First-principles data

* AlIn3Se6 (R3), +1.5% equibiaxial strain in (0001): DFT (r2SCAN) volume 24.9 Å^3/atom
* GaAlN2 (P4/mmm): hybrid DFT (HSE06) calculated energy band gap 2.55 eV
* InAuSb2 (Cmmm): DFT (PBEsol) (remark: without LO-TO splitting) highest-frequency Γ mode without LO–TO splitting 154 1/cm
* Zn8SeTe7 (P-42m): hybrid DFT (HSE06) calculated direct band gap 2.245 eV
* alpha-Bi2O3, external pressure of 10 GPa: DFT (r2SCAN) volume 14.8 Å^3/atom; vs lab value: Bi2O3 (P21/c) at ambient pressure: volume 16.51 Å³/atom (diffraction)
* Hg2GeTe4 (I-42m): r²SCAN+D3(BJ)-ATM ΔEf -0.12 eV per atom
* SrAgPO4 (Cmcm): DFT (r2SCAN) volumetric mass density 4.891 g/cm3, average nearest-neighbor distance 1.797 Å, unit cell dimension a 5.867 Å, unit-cell edge length b 9.416 Å, length of lattice vector c 7.140 Å, average bond length from P to its 4 closest atoms 1.548 Å
* MoSrSe4 (I41/a): SOGGA11 calculated direct band gap 0.651 eV
* AgLa5S8 (F-43m): DFT (LDA) (remark: doubtful: it includes the strain energy of another functional's geometry) ΔEf -1.87 eV per atom
* PbGe4SeTe4 (I4/mmm): PET-MAD-S 1.6 (machine-learned potential) ΔEf -0.13 eV per atom
* Al4Se3S (Cm): PET-OMAD-S+D3(BJ) (machine-learned potential) lowest zone-center optical phonon frequency (negative if imaginary) 47.38 1/cm
* Al9RuMo2 (P312): DFT (r2SCAN) volume 14.9 Å^3/atom
* HfTa2VC2 (Pm): r²SCAN+SOC ΔEf -0.64 eV per atom
* GaZnCuIr (I-4m2): optPBE-vdW ΔEf -0.21 eV per atom
* Ga2AsSb (P-4m2): hybrid DFT (HSE06) calculated direct band gap 0.804 eV; vs lab value: GaAs0.5Sb0.5 (alloy, F-43m): band gap 0.81 eV
* ZnPd2Ti (P4/mmm): hybrid DFT (HSE06) (remark: doubtful: it includes the strain energy of another functional's geometry) ΔEf -0.67 eV per atom